Calculated properties

Pb3HfTi2S9 (Cmmm) was studied in PET-MAD-S 1.6 (machine-learned potential), where its V/N equals 23.1 Å^3/atom.
Within r2SCAN, rock-salt NaBr (Fm-3m) is found to have a V/N of 26.1 Å^3/atom. Experimentally, it has a volume of 26.64 Å³/atom (diffraction).
hexagonal WO3 (P6/mmm) was studied in PBE, where its V/N equals 15.4 Å^3/atom. Measurements on it find a volume of 14.99 Å³/atom (diffraction).
montroydite (HgO) (Pnma) was studied in PBE+D3, where its V/N equals 17.6 Å^3/atom. Experimentally, it has a volume of 16.07 Å³/atom (diffraction).
Within PET-OMAD-S (machine-learned potential), LiBeP (P4/nmm) (+0.5% biaxial strain parallel to (001)) is found to have a V/N of 12.9 Å^3/atom. Measurements on unstrained LiBeP (P4/nmm) find a volume of 13.15 Å³/atom (diffraction).
CoNi2Si6 (Immm) (at 5 GPa) was studied in GFN1-xTB (tight binding), where its V/N equals 13.8 Å^3/atom.
stage-2 lithiated graphite (LiC12) was studied in rev-vdW-DF2, where its V/N equals 8.5 Å^3/atom.
VSe2 (P-3m1) was studied in LDA (remark: not the ground state), where its V/N equals 18.2 Å^3/atom.